Relaxed structures from a DFT study of interstitial B in ZnS (F-43m)

They can include metastable forms and reference structures, such as a clean host or a free molecule. Learned potentials proposed many of the starting structures, and made any amorphous part.

A periodic cell (BS27Zn27, charge +3), relaxed in r2SCAN:
55
Lattice="-8.0852 0 8.0852 0 8.0852 8.0852 -8.0852 8.0852 0" pbc="T T T"
Zn -2.886 5.586 2.887
Zn -5.192 7.89 2.882
Zn -8.067 10.78 3.02
S -4.007 4.001 4.022
S -6.756 6.744 4.02
S -9.457 9.378 4.089
Zn -2.883 7.888 5.191
Zn -7.953 2.812 5.282
Zn -5.312 5.449 5.325
Zn -13.44 8.087 5.359
Zn -8.088 8.073 5.435
Zn -10.77 10.762 5.431
Zn -5.431 10.764 5.432
Zn -8.082 13.425 5.432
S -6.639 4.121 6.647
S -9.442 6.705 6.743
S -12.125 9.4 6.743
S -6.734 9.403 6.748
S -9.429 12.104 6.746
S -4.005 6.744 6.766
Zn -5.266 2.813 7.953
Zn -7.954 5.487 7.964
Zn -10.727 8.12 8.067
Zn -5.424 8.069 8.098
Zn -8.078 10.771 8.079
Zn -3.022 10.781 8.078
Zn -10.768 13.426 8.091
Zn -5.43 13.424 8.086
Zn -8.066 15.838 8.069
B -8.44 2.328 8.451
S -9.242 3.769 9.249
S -15.064 9.621 9.23
S -12.123 6.729 9.378
S -9.42 9.427 9.426
S -12.125 12.106 9.444
S -6.739 12.101 9.437
S -6.735 6.707 9.455
S -4.086 9.378 9.473
S -9.452 14.763 9.463
Zn -8.065 8.121 10.735
Zn -10.73 10.789 10.736
Zn -5.424 10.766 10.784
Zn -8.082 13.427 10.778
Zn -13.434 13.491 10.773
Zn -10.778 16.154 10.784
S -9.375 6.725 12.128
S -6.737 9.403 12.136
S -12.119 9.473 12.123
S -9.438 12.107 12.134
S -12.112 14.819 12.119
S -14.765 12.16 12.163
Zn -10.767 13.492 13.441
S -12.158 12.16 14.769
S -14.768 14.773 14.774
S -9.226 9.616 15.08

A periodic cell (BS27Zn27, charge +1), relaxed in r2SCAN with forces of up to 0.15 eV/Å left:
55
Lattice="-8.0852 0 8.0852 0 8.0852 8.0852 -8.0852 8.0852 0" pbc="T T T"
Zn -5.341 2.794 2.566
S -3.991 4.1 3.949
S -9.426 9.414 3.95
S -6.772 6.747 3.954
Zn -5.37 0.17 5.328
Zn -2.603 2.795 5.29
Zn -5.336 5.467 5.287
Zn -8.094 8.095 5.345
Zn -7.949 2.674 5.363
Zn -5.405 10.767 5.368
S -6.684 4.12 6.636
S -12.02 9.509 6.626
S -9.435 6.73 6.67
S -4.003 6.746 6.728
S -6.759 9.424 6.714
S -9.416 12.22 6.738
B -7.802 0.198 7.776
Zn -5.401 2.682 7.897
Zn -8.05 5.429 8.003
Zn -13.49 5.489 8.037
Zn -10.742 8.131 7.999
Zn -5.394 8.094 8.048
Zn -8.095 10.805 8.046
Zn -10.69 2.655 8.064
Zn -2.936 5.188 8.069
Zn -8.879 15.217 8.858
S -14.887 9.357 9.085
S -9.392 4.063 9.349
S -6.715 6.73 9.392
S -12.095 6.786 9.351
S -4.004 9.415 9.387
S -9.435 9.461 9.392
S -6.78 12.217 9.371
S -12.316 11.934 9.454
S -10.153 14.158 10.101
Zn -8.099 2.668 10.649
Zn -13.518 8.084 10.649
Zn -10.734 5.442 10.69
Zn -8.046 8.13 10.697
Zn -5.461 5.35 10.778
Zn -10.829 10.716 10.783
Zn -2.929 8.103 10.965
Zn -8.116 13.273 10.972
S -6.673 9.505 11.984
S -9.396 6.787 12.055
S -12.169 9.353 12.126
S -14.888 12.08 12.121
S -9.492 11.935 12.272
S -12.306 14.752 12.267
Zn -8.085 5.489 13.447
Zn -10.698 8.081 13.475
Zn -10.822 13.432 13.503
S -14.837 15.12 14.795
S -9.13 9.345 14.856
S -12.156 12.077 14.855

A periodic cell (BS27Zn27, charge -1), relaxed in r2SCAN with forces of up to 0.19 eV/Å left:
55
Lattice="-8.0852 0 8.0852 0 8.0852 8.0852 -8.0852 8.0852 0" pbc="T T T"
Zn -5.499 7.935 2.602
Zn -5.386 2.692 2.7
Zn -2.689 5.389 2.729
Zn -0.167 2.913 2.862
S -4.012 4.001 4.066
S -6.743 6.639 4.114
S -9.401 9.403 4.064
Zn -5.349 5.382 5.394
Zn -8.046 8.037 5.416
Zn -13.483 8.074 5.41
Zn -10.739 10.763 5.413
Zn -0.014 5.526 5.538
S -6.753 4.04 6.652
S -4.018 6.737 6.732
S -9.418 6.701 6.758
S -12.096 9.414 6.762
S -6.728 9.409 6.758
S -9.413 12.126 6.754
Zn -5.187 2.947 7.904
Zn -2.724 10.75 8.041
Zn -8.061 5.321 8.108
Zn -2.543 5.526 8.065
Zn -10.761 8.041 8.129
Zn -5.389 8.047 8.093
Zn -8.075 10.781 8.096
Zn -7.99 0.231 8.199
S -9.518 4.041 9.414
S -12.069 6.649 9.433
S -9.413 9.41 9.444
S -4.048 9.408 9.439
S -6.728 12.118 9.445
S -11.898 12.283 9.393
S -6.719 6.673 9.45
B -14.764 9.046 9.512
S -9.363 14.882 9.454
S -14.351 10.74 9.884
Zn -8.078 8.046 10.78
Zn -10.826 10.749 10.779
Zn -13.45 13.401 10.809
Zn -8.099 13.476 10.79
Zn -10.766 16.154 10.773
S -12.174 9.369 12.084
S -6.732 9.407 12.123
S -9.453 12.1 12.116
S -12.118 14.819 12.142
S -9.438 6.74 12.154
S -14.871 12.275 12.345
Zn -10.82 8.132 13.437
Zn -13.482 10.751 13.427
Zn -8.126 10.743 13.453
Zn -10.778 13.458 13.481
S -9.464 9.415 14.796
S -12.15 12.105 14.804
S -14.808 14.892 14.897
Zn -13.474 13.482 16.16

A periodic cell (BS27Zn27, atomic moments summing to 0.7 μB), relaxed in r2SCAN with forces of up to 0.17 eV/Å left:
55
Lattice="-8.0852 0 8.0852 0 8.0852 8.0852 -8.0852 8.0852 0" pbc="T T T"
Zn -8.036 8.015 0.055
Zn -2.692 0.004 2.692
Zn -5.386 2.703 2.699
Zn -2.694 5.416 2.725
Zn -5.416 7.911 2.672
Zn -0.194 2.985 2.93
S -4.028 4.035 4.055
S -6.764 6.684 4.097
S -9.414 9.43 4.056
Zn -5.393 0.004 5.393
Zn -10.769 5.38 5.402
Zn -5.358 5.415 5.389
Zn -8.061 8.091 5.421
Zn -10.768 10.781 5.398
Zn -0.036 5.484 5.473
S -6.745 4.084 6.689
S -9.425 6.739 6.747
S -4.029 6.758 6.734
S -9.423 12.123 6.745
S -12.112 9.431 6.753
S -6.724 9.436 6.753
Zn -5.152 2.987 7.889
Zn -2.611 5.482 8.048
Zn -8.069 5.404 8.1
Zn -10.752 8.092 8.111
Zn -5.385 8.085 8.094
Zn -2.679 10.75 8.079
Zn -8.072 10.794 8.099
S -9.481 4.084 9.424
S -12.077 6.685 9.408
B -14.833 8.858 9.432
S -9.419 9.437 9.448
S -4.039 9.428 9.444
S -6.727 12.133 9.445
S -11.97 12.265 9.431
S -6.717 6.72 9.452
S -9.432 14.806 9.478
S -14.444 10.485 9.809
Zn -8.076 8.084 10.785
Zn -10.804 10.764 10.792
Zn -8.105 13.449 10.808
Zn -13.444 13.491 10.812
S -9.437 6.76 12.141
S -12.15 9.377 12.107
S -6.727 9.427 12.131
S -9.443 12.084 12.153
S -12.099 14.836 12.157
S -14.824 12.264 12.287
Zn -10.774 8.138 13.481
Zn -8.09 10.749 13.492
Zn -13.464 10.764 13.453
S -12.105 12.085 14.814
S -14.779 14.81 14.826
S -9.394 9.396 14.862
Zn -13.45 13.451 16.151

A periodic cell (BS27Zn27, charge +2, atomic moments summing to 0.5 μB), relaxed in r2SCAN:
55
Lattice="-8.0852 0 8.0852 0 8.0852 8.0852 -8.0852 8.0852 0" pbc="T T T"
Zn -0.046 0.047 0.043
Zn -2.586 2.598 0.096
Zn -5.474 5.476 0.05
Zn -2.549 0.145 2.544
Zn -0.115 2.591 2.567
Zn -5.413 2.736 2.736
Zn -8.046 5.383 2.687
Zn -2.738 5.433 2.739
Zn -5.393 8.048 2.693
S -6.734 6.72 4.045
S -4.045 4.044 4.053
S -9.431 9.44 4.08
Zn -8.046 2.679 5.39
Zn -2.731 2.733 5.417
Zn -10.495 5.391 5.367
Zn -5.393 5.389 5.398
Zn -2.689 8.047 5.392
Zn -8.059 8.058 5.381
Zn -5.383 10.495 5.394
Zn -5.457 0.043 5.466
Zn -0.049 5.47 5.476
S -6.731 4.024 6.738
S -4.036 6.719 6.74
S -12.117 9.414 6.735
S -9.421 12.112 6.737
S -9.405 6.762 6.774
S -6.77 9.391 6.777
Zn -5.387 2.678 8.05
Zn -8.056 5.38 8.055
Zn -2.684 5.379 8.05
Zn -10.787 8.11 8.111
Zn -5.378 8.054 8.06
Zn -8.102 10.79 8.109
S -9.448 4.088 9.44
S -12.127 6.734 9.428
S -6.769 6.758 9.409
S -9.433 9.43 9.443
S -4.082 9.443 9.432
S -12.088 12.074 9.378
S -6.728 12.116 9.427
S -14.807 9.441 9.457
S -9.445 14.793 9.45
Zn -5.375 5.377 10.502
Zn -8.101 8.108 10.793
Zn -10.785 10.779 10.791
S -9.421 6.731 12.13
S -12.094 9.364 12.1
S -6.726 9.414 12.126
S -9.371 12.077 12.094
S -14.619 12.291 12.324
S -12.294 14.606 12.301
B -12.921 12.922 12.923
S -12.315 12.3 14.625
S -9.456 9.444 14.807
S -14.893 14.892 14.894

A periodic cell (BS27Zn27, charge +2, atomic moments summing to 0.5 μB), relaxed in r2SCAN with forces of up to 0.11 eV/Å left:
55
Lattice="-8.0852 0 8.0852 0 8.0852 8.0852 -8.0852 8.0852 0" pbc="T T T"
S -3.967 3.992 3.985
S -9.396 9.399 4.007
S -6.864 6.531 4.213
B -7.472 4.853 4.863
Zn -5.084 5.386 5.347
Zn -10.721 10.753 5.347
Zn -10.783 5.447 5.438
Zn -8.133 8.129 5.451
S -6.893 4.206 6.566
S -12.137 9.444 6.683
S -6.716 9.424 6.719
S -9.42 12.107 6.705
S -9.484 6.804 6.787
S -4.002 6.761 6.759
Zn -13.43 10.732 8.046
Zn -8.07 10.781 8.03
Zn -10.728 13.469 8.034
Zn -8.155 5.48 8.134
Zn -10.822 8.133 8.094
Zn -5.393 8.107 8.088
Zn -2.709 10.792 8.085
S -9.415 4.027 9.404
S -12.137 6.7 9.408
S -6.728 6.744 9.417
S -14.85 9.44 9.369
S -9.408 9.443 9.427
S -4.027 9.419 9.418
S -6.677 12.079 9.359
S -12.161 12.157 9.364
S -9.447 14.834 9.398
Zn -11.002 10.589 10.529
Zn -8.042 13.465 10.499
Zn -13.339 8.215 10.577
Zn -10.736 5.383 10.742
Zn -8.09 2.714 10.774
Zn -5.415 5.41 10.776
Zn -8.08 8.059 10.768
Zn -2.704 8.093 10.777
Zn -5.376 10.773 10.765
S -9.424 6.72 12.101
S -12.139 9.413 12.125
S -6.686 9.369 12.084
S -14.816 12.122 12.094
S -12.096 14.78 12.099
S -9.138 12.3 12.317
Zn -8.077 5.378 13.443
Zn -10.751 8.052 13.444
Zn -8.087 10.486 13.448
Zn -13.44 16.117 13.438
Zn -13.507 10.809 13.459
S -9.467 9.384 14.84
S -12.102 12.101 14.771
S -14.807 14.799 14.781
Zn -13.457 13.452 16.085
Zn -16.162 16.119 16.113

A periodic cell (BS27Zn27, charge +2, atomic moments summing to 0.5 μB), relaxed in r2SCAN with forces of up to 0.12 eV/Å left:
55
Lattice="-8.0852 0 8.0852 0 8.0852 8.0852 -8.0852 8.0852 0" pbc="T T T"
Zn -2.826 5.309 2.624
Zn -0.034 2.702 2.699
Zn -8.112 5.407 2.737
Zn -5.436 8.093 2.681
Zn -10.793 8.115 2.753
S -4.128 3.991 4.002
S -6.761 6.76 4.048
S -9.434 9.451 4.073
Zn -2.797 2.642 5.327
Zn -5.496 5.321 5.309
Zn -8.095 2.746 5.417
Zn -10.794 5.409 5.409
Zn -13.455 8.115 5.411
Zn -8.129 8.069 5.401
B -2.425 5.741 5.691
S -3.885 6.576 6.567
S -9.649 12.396 6.557
S -6.733 9.406 6.731
S -6.753 4.064 6.772
S -9.452 6.742 6.757
S -12.135 9.449 6.772
Zn -8.097 0.037 8.106
Zn -10.794 2.747 8.115
Zn -5.42 2.703 8.087
Zn -13.473 5.401 8.089
Zn -8.119 5.409 8.09
Zn -10.805 8.071 8.079
Zn -5.461 8.174 8.225
Zn -7.905 10.568 8.306
Zn -10.808 13.506 8.366
S -12.162 6.758 9.44
S -14.847 9.454 9.444
S -6.772 12.162 9.437
S -9.44 4.065 9.456
S -6.752 6.726 9.466
S -9.476 9.402 9.479
S -4.029 9.443 9.456
S -12.17 12.105 9.483
S -9.42 14.878 9.49
Zn -8.004 8.16 10.774
Zn -5.453 10.75 10.761
Zn -10.778 10.823 10.823
Zn -13.463 13.503 10.827
S -12.193 9.481 12.096
S -14.811 12.105 12.117
S -6.756 9.442 12.18
S -9.444 12.144 12.156
S -12.132 14.84 12.157
S -9.645 6.573 12.312
Zn -10.816 8.38 13.487
Zn -13.47 10.824 13.51
Zn -15.93 13.516 13.468
S -12.134 12.143 14.844
S -9.425 9.488 14.871
S -14.802 14.876 14.869

A periodic cell (BS27Zn27, charge +1), relaxed in r2SCAN:
55
Lattice="-8.0852 0 8.0852 0 8.0852 8.0852 -8.0852 8.0852 0" pbc="T T T"
Zn -5.442 5.435 0.021
Zn -2.894 5.187 2.461
Zn -2.742 0.04 2.702
Zn -5.438 2.764 2.734
Zn -8.137 5.432 2.719
Zn -5.438 8.12 2.744
Zn -8.101 10.754 2.696
S -4.068 4.092 4.082
S -6.785 6.763 4.065
S -9.469 9.452 4.05
Zn -5.4 0.02 5.391
Zn -2.72 2.705 5.389
Zn -5.454 5.444 5.425
Zn -8.126 8.125 5.406
Zn -5.397 10.778 5.452
Zn -2.904 8.2 5.587
Zn -7.894 13.284 5.553
S -6.772 4.037 6.737
S -9.466 6.753 6.742
S -12.156 9.452 6.74
S -9.493 12.173 6.742
S -4.162 6.752 6.84
S -6.804 9.478 6.769
Zn -8.11 5.408 8.049
Zn -5.428 2.711 8.088
Zn -2.749 5.441 8.129
Zn -10.805 8.108 8.064
Zn -0.07 8.122 8.108
Zn -5.429 8.174 8.099
Zn -8.142 10.844 8.101
Zn -2.786 10.778 8.081
S -9.439 3.968 9.36
S -6.696 6.734 9.376
S -12.163 6.784 9.443
S -14.841 9.425 9.43
S -9.492 9.469 9.437
S -12.153 12.117 9.436
S -4.11 9.479 9.482
S -6.785 12.167 9.454
S -9.476 14.852 9.455
Zn -7.869 8.328 10.532
Zn -10.825 10.82 10.83
Zn -13.465 13.481 10.783
S -8.864 6.209 11.535
S -14.77 12.051 12.121
S -12.164 14.845 12.13
S -12.184 9.473 12.159
S -6.767 9.463 12.159
S -9.475 12.155 12.152
B -9.873 7.016 12.569
Zn -8.158 10.812 13.496
Zn -10.831 13.507 13.487
S -14.862 14.865 14.834
S -9.488 9.482 14.869
S -12.176 12.168 14.852

A periodic cell (BS27Zn27, charge -1), relaxed in r2SCAN with forces of up to 0.18 eV/Å left:
55
Lattice="-8.0852 0 8.0852 0 8.0852 8.0852 -8.0852 8.0852 0" pbc="T T T"
Zn -0.313 2.487 2.577
Zn -2.741 5.423 2.701
Zn -5.221 7.989 2.772
S -4.101 4.069 4.044
S -6.764 6.786 4.016
S -9.609 9.378 4.145
Zn -8.089 2.683 5.407
Zn -2.764 2.73 5.399
Zn -5.441 5.441 5.382
Zn -8.138 8.113 5.396
Zn -2.584 8.066 5.495
S -6.728 4.051 6.75
S -9.443 6.703 6.74
S -4.057 6.742 6.731
S -12.131 9.376 6.677
S -6.758 9.428 6.73
S -9.453 12.123 6.713
Zn -5.114 2.871 7.91
Zn -2.598 5.5 8.042
Zn -5.426 13.443 8.018
Zn -8.112 5.373 8.12
Zn -15.987 8.083 8.148
Zn -10.805 8.079 8.082
Zn -5.409 8.088 8.082
Zn -8.124 10.779 8.066
S -9.547 4.1 9.424
S -12.152 6.681 9.378
S -6.744 6.716 9.438
S -9.464 9.421 9.428
S -4.06 9.427 9.426
S -6.763 12.115 9.415
S -11.952 12.293 9.409
S -9.426 14.846 9.438
B -15.364 9.388 9.499
S -13.736 9.987 9.873
Zn -2.743 8.036 10.777
Zn -8.108 8.074 10.771
Zn -10.798 10.789 10.801
Zn -5.409 10.784 10.764
Zn -13.528 13.367 10.774
Zn -8.111 13.496 10.752
S -9.438 6.718 12.126
S -6.753 9.421 12.113
S -14.925 12.027 12.06
S -9.406 12.13 12.14
S -12.179 14.75 12.109
S -11.976 9.377 12.279
Zn -5.425 8.032 13.436
Zn -13.507 10.763 13.389
Zn -16.156 13.401 13.402
Zn -10.806 13.458 13.474
S -14.849 14.751 14.748
S -12.162 12.081 14.787
S -9.371 9.427 14.864
Zn -10.778 10.771 16.138

A periodic cell (BS27Zn27, charge +2, atomic moments summing to 0.5 μB), relaxed in r2SCAN:
55
Lattice="-8.0852 0 8.0852 0 8.0852 8.0852 -8.0852 8.0852 0" pbc="T T T"
Zn -0.038 0.048 0.038
Zn -5.485 5.467 0.075
Zn -2.464 0.26 2.458
Zn -0.066 2.618 2.564
Zn -5.41 2.735 2.73
Zn -8.059 5.391 2.706
Zn -2.724 5.419 2.726
Zn -5.392 8.049 2.693
S -4.045 4.048 4.045
S -6.735 6.729 4.048
S -9.4 9.474 4.077
Zn -8.033 2.676 5.378
Zn -2.73 2.736 5.41
Zn -10.514 5.373 5.377
Zn -5.389 5.391 5.39
Zn -2.684 8.044 5.392
Zn -8.066 8.055 5.387
Zn -5.393 10.478 5.397
Zn -5.459 0.024 5.464
Zn -0.065 5.462 5.488
S -6.724 4.027 6.728
S -4.041 6.726 6.737
S -12.113 9.41 6.721
S -9.412 6.757 6.774
S -6.785 9.388 6.791
S -9.44 12.115 6.752
Zn -5.374 2.68 8.037
Zn -8.044 5.386 8.05
Zn -10.678 2.635 8.12
Zn -2.701 5.388 8.06
Zn -10.796 8.105 8.108
Zn -5.384 8.05 8.067
Zn -8.118 10.793 8.121
S -9.437 4.091 9.425
S -12.126 6.732 9.432
S -6.763 6.752 9.421
S -14.789 9.44 9.441
S -9.441 9.422 9.448
S -4.078 9.478 9.397
S -12.089 12.073 9.383
S -6.75 12.118 9.445
S -9.443 14.803 9.446
Zn -5.37 5.366 10.527
Zn -8.103 8.101 10.798
Zn -10.789 10.775 10.795
S -9.423 6.726 12.129
S -12.095 9.36 12.103
S -6.715 9.407 12.118
S -9.377 12.074 12.098
S -14.643 12.268 12.347
S -12.317 14.553 12.332
B -12.956 12.899 12.967
S -12.336 12.273 14.661
S -9.439 9.441 14.792
S -14.89 14.88 14.896

A periodic cell (BS27Zn27, charge +1), relaxed in r2SCAN with forces of up to 0.18 eV/Å left:
55
Lattice="-8.0852 0 8.0852 0 8.0852 8.0852 -8.0852 8.0852 0" pbc="T T T"
Zn -0.095 2.585 2.592
Zn -2.784 5.316 2.603
Zn -8.074 5.393 2.698
S -4.058 3.972 4.046
S -6.729 6.738 4.041
S -9.521 9.394 4.048
Zn -2.747 8.027 5.327
Zn -5.455 10.717 5.321
Zn -2.483 2.918 5.377
Zn -5.394 5.373 5.374
Zn -8.118 8.07 5.368
Zn -12.57 8.891 6.213
S -6.725 3.973 6.708
S -9.52 6.742 6.703
S -4.045 6.686 6.725
S -6.779 9.398 6.716
S -9.246 12.286 6.786
S -11.442 10.144 7.419
Zn -8.182 5.307 7.98
Zn -5.447 8.02 8.026
Zn -2.763 10.708 8.007
Zn -8.025 10.792 8.115
Zn -10.742 13.525 8.112
Zn -5.399 2.909 8.284
Zn -10.578 8.099 8.277
S -6.824 6.64 9.317
S -12.146 6.741 9.338
S -14.809 9.393 9.341
S -9.512 3.959 9.351
S -4.104 9.364 9.38
S -6.68 12.136 9.458
S -9.399 14.864 9.455
S -9.247 9.456 9.606
S -12.068 12.28 9.604
Zn -13.482 8.068 10.738
Zn -5.56 5.361 10.756
Zn -8.072 7.92 10.783
Zn -2.801 8.073 10.78
Zn -5.388 10.677 10.796
Zn -10.741 10.792 10.829
S -9.529 6.647 12.045
S -14.913 11.993 12.027
S -12.143 9.404 12.078
S -12.438 14.828 12.147
S -6.667 9.108 12.185
S -9.398 12.134 12.175
B -5.616 7.786 13.221
Zn -8.083 5.371 13.304
Zn -8.056 10.672 13.466
Zn -10.884 13.478 13.453
S -14.767 14.844 14.493
S -9.468 9.36 14.755
S -12.191 12.064 14.751
Zn -8.063 8.066 16.051
Zn -13.482 13.477 16.063

A periodic cell (BS27Zn27, charge -1), relaxed in r2SCAN with forces of up to 0.17 eV/Å left:
55
Lattice="-8.0852 0 8.0852 0 8.0852 8.0852 -8.0852 8.0852 0" pbc="T T T"
Zn -8.098 8.109 0.049
Zn -2.716 5.394 2.725
Zn -10.76 8.091 2.74
Zn -5.382 8.083 2.742
Zn -8.093 10.795 2.749
S -6.782 6.58 3.907
S -4.089 4.068 4.067
S -9.495 9.487 4.082
Zn -8.183 8.016 5.233
Zn -5.39 0.027 5.417
Zn -8.085 2.706 5.408
Zn -2.743 2.766 5.435
Zn -10.732 5.422 5.448
Zn -0.062 5.448 5.45
Zn -5.411 5.465 5.425
Zn -2.794 8.096 5.448
S -6.177 9.005 5.604
S -6.744 4.046 6.772
S -9.383 6.774 6.782
S -4.131 6.792 6.829
S -12.141 9.451 6.783
S -9.503 12.194 6.772
B -6.793 9.337 7.247
Zn -8.1 10.693 7.885
Zn -8.07 5.389 8.147
Zn -2.766 5.468 8.075
Zn -10.776 8.123 8.134
Zn -2.711 10.749 8.114
Zn -13.483 10.814 8.141
Zn -5.417 13.466 8.102
Zn -5.591 8.185 8.364
S -12.135 6.725 9.433
S -9.41 9.441 9.437
S -6.753 12.067 9.361
S -9.458 4.03 9.457
S -14.827 9.445 9.487
S -3.994 9.437 9.533
S -12.123 12.159 9.466
S -9.449 14.822 9.455
S -6.787 6.63 9.61
Zn -10.666 10.839 10.699
Zn -8.095 13.371 10.671
Zn -8.137 8.09 10.823
Zn -5.413 10.81 10.771
Zn -13.451 13.464 10.86
S -11.942 9.466 11.975
S -6.744 9.433 12.148
S -9.495 6.753 12.179
S -9.42 12.149 12.155
S -14.886 12.201 12.166
S -12.103 14.822 12.189
Zn -13.289 10.982 13.22
S -9.437 9.427 14.838
S -12.109 12.129 14.833
S -14.83 14.851 14.854

A periodic cell (BS27Zn27, charge -1), relaxed in r2SCAN with forces of up to 0.18 eV/Å left:
55
Lattice="-8.0852 0 8.0852 0 8.0852 8.0852 -8.0852 8.0852 0" pbc="T T T"
Zn -5.288 5.176 0.113
Zn -10.674 8.091 2.607
Zn -5.342 2.614 2.798
S -6.729 6.748 4.046
S -9.415 9.458 4.034
S -4.027 4.063 4.055
Zn -10.736 5.436 5.332
Zn -8.205 13.237 5.296
Zn -2.784 2.604 5.373
Zn -8.066 2.714 5.352
Zn -5.375 5.418 5.404
Zn -8.071 8.123 5.381
S -6.725 4.054 6.74
S -9.415 6.756 6.732
S -12.153 9.402 6.732
S -6.719 9.456 6.744
S -9.583 11.961 6.74
S -4.013 6.743 6.759
S -7.261 13.835 7.254
Zn -7.782 0.459 7.851
Zn -10.799 2.772 8.109
Zn -8.068 5.418 8.081
Zn -10.802 8.105 8.061
Zn -5.357 8.12 8.087
Zn -13.412 10.816 8.078
Zn -8.096 10.784 8.117
Zn -10.671 13.53 8.115
S -12.163 6.734 9.419
S -6.715 6.756 9.428
S -4.013 9.457 9.433
S -12.065 12.158 9.421
S -9.329 14.922 9.365
S -9.437 4.107 9.453
S -9.445 9.393 9.455
S -14.758 9.603 9.557
S -6.707 11.966 9.593
Zn -5.322 5.434 10.745
Zn -8.078 13.525 10.701
Zn -8.099 2.782 10.821
Zn -10.791 5.452 10.801
Zn -13.484 8.112 10.785
Zn -8.059 8.098 10.806
Zn -10.762 10.799 10.787
S -12.021 14.855 12.032
S -12.101 9.43 12.136
S -14.751 12.157 12.098
S -9.395 12.16 12.092
S -9.409 6.73 12.175
S -6.72 9.402 12.151
Zn -13.456 15.992 13.44
Zn -10.755 8.11 13.514
Zn -13.457 10.798 13.477
S -9.512 9.58 14.801
S -12.075 12.157 14.771
B -14.764 15.419 14.794

A periodic cell (BS64Zn64, charge +3), relaxed in r2SCAN:
129
Lattice="-10.7802 0 10.7802 0 10.7802 10.7802 -10.7802 10.7802 0" pbc="T T T"
Zn -8.086 5.391 2.699
Zn -2.975 5.679 2.975
Zn -7.812 10.515 2.965
Zn -10.759 13.498 3.025
S -4.043 4.014 4.045
S -6.724 6.753 4.025
S -9.462 9.432 4.044
S -12.157 12.097 4.09
Zn -5.385 0.004 5.386
Zn -8.078 2.71 5.37
Zn -10.768 5.404 5.371
Zn -5.391 5.411 5.392
Zn -13.475 8.092 5.385
Zn -8.068 8.087 5.393
Zn -10.779 10.775 5.449
Zn -13.482 13.478 5.448
Zn -8.081 13.479 5.441
Zn -10.78 16.178 5.44
S -6.709 4.042 6.711
S -9.435 6.768 6.713
S -4.024 6.753 6.726
S -12.137 9.427 6.745
S -6.723 9.453 6.725
S -14.828 12.12 6.746
S -9.43 12.131 6.748
S -12.124 14.825 6.747
Zn -2.966 10.514 7.81
Zn -10.634 2.845 7.95
Zn -8.044 0.014 8.044
Zn -13.465 5.435 8.045
Zn -7.982 5.495 7.983
Zn -5.367 2.71 8.079
Zn -2.699 5.391 8.086
Zn -16.166 8.093 8.079
Zn -10.771 8.112 8.081
Zn -5.392 8.086 8.07
Zn -13.47 10.787 8.09
Zn -8.087 10.777 8.088
Zn -10.779 13.478 8.102
Zn -5.44 13.479 8.081
Zn -8.088 16.169 8.089
Zn -10.778 18.818 8.08
S -9.327 4.15 9.328
S -12.132 6.749 9.421
S -6.711 6.767 9.438
S -14.823 9.435 9.428
S -9.433 9.44 9.435
S -17.508 12.127 9.419
S -12.126 12.13 9.429
S -6.746 12.131 9.431
S -14.817 14.827 9.433
S -9.428 14.826 9.429
S -12.123 17.51 9.431
S -4.042 9.433 9.464
Zn -7.948 2.845 10.635
Zn -10.634 5.529 10.634
Zn -5.367 5.404 10.771
Zn -13.445 8.136 10.765
Zn -8.079 8.111 10.774
Zn -16.123 10.819 10.763
Zn -10.774 10.803 10.776
Zn -5.447 10.776 10.78
Zn -13.456 13.487 10.773
Zn -8.101 13.478 10.78
Zn -3.024 13.497 10.76
Zn -10.779 16.157 10.778
Zn -5.44 16.178 10.779
Zn -13.479 18.812 10.78
Zn -8.08 18.818 10.779
Zn -10.758 21.233 10.758
B -11.123 2.351 11.126
S -11.922 3.794 11.924
S -20.456 12.335 11.919
S -9.421 6.748 12.133
S -14.822 6.755 12.086
S -17.508 9.444 12.083
S -6.743 9.428 12.139
S -12.122 9.453 12.123
S -14.803 12.138 12.121
S -9.428 12.131 12.128
S -17.508 14.839 12.132
S -12.125 14.829 12.127
S -6.746 14.825 12.124
S -14.826 17.513 12.138
S -9.43 17.509 12.124
S -4.089 12.097 12.159
S -12.156 20.168 12.158
Zn -10.766 8.136 13.445
Zn -16.122 13.498 13.441
Zn -8.045 5.434 13.466
Zn -16.167 8.105 13.461
Zn -5.384 8.092 13.476
Zn -13.467 10.795 13.467
Zn -8.09 10.788 13.471
Zn -10.772 13.487 13.458
Zn -5.448 13.479 13.483
Zn -13.469 16.169 13.471
Zn -10.778 18.811 13.481
Zn -13.488 21.55 13.489
S -12.087 6.755 14.823
S -14.817 9.447 14.817
S -9.428 9.435 14.823
S -12.12 12.138 14.804
S -6.745 12.12 14.83
S -17.506 12.176 14.815
S -14.821 14.831 14.822
S -9.431 14.827 14.819
S -17.504 17.533 14.828
S -12.135 17.512 14.829
S -14.821 20.215 14.823
S -20.151 14.883 14.872
Zn -10.764 10.819 16.123
Zn -13.441 13.498 16.123
Zn -13.464 8.106 16.166
Zn -8.079 8.094 16.165
Zn -16.164 10.805 16.163
Zn -16.165 16.181 16.165
S -12.083 9.443 17.507
S -9.419 12.127 17.509
S -14.815 12.176 17.505
S -17.514 14.838 17.514
S -12.131 14.839 17.509
S -20.198 17.522 17.514
S -14.827 17.533 17.505
S -17.503 20.21 17.504
S -14.87 14.883 20.152
S -17.514 17.521 20.199
S -20.151 20.165 20.152
S -11.917 12.334 20.459
